First-principles data

Within PBEsol, C16H30Si2 (P-1) (pressurized to 1.5 GPa) is found to have a calculated VBM–CBM gap of 3.5 eV.
PdTa2S6 (C2/m) (under biaxial strain of +1% in the (100) plane) was studied in HSE06+D3(BJ), where its calculated VBM–CBM gap equals 0.3 eV. As measured, PdTa2S6 (C2/m) has a band gap of 0.82 eV (nanostructure, 3 layers).
Within BEEF-vdW, Sn2Cu2AuNi3 (Amm2) is found to have a calculated VBM–CBM gap of 0.0 eV.
HfSc2Ca3O9 (P-3m1) (same cell size and shape as Ba3Sc2HfO9) was studied in r²SCAN, where its calculated VBM–CBM gap equals 0.0 eV.
PdAuAgIn (F-43m) was studied in BLYP, where its calculated VBM–CBM gap equals 0.0 eV.
CS2 (P63/mmc) was studied in HSE06+D3(BJ), where its calculated VBM–CBM gap equals 0.0 eV.
B-type Y2O3 (pressurized to 10 GPa) was studied in LDA, where its calculated VBM–CBM gap equals 4.1 eV. Experiment gives Y2O3 (cubic, Ia-3) at ambient pressure a band gap of 5.6 eV.
Zr4Cu4Si3Ge (Pm) was studied in PBEsol, where its calculated VBM–CBM gap equals 0.0 eV.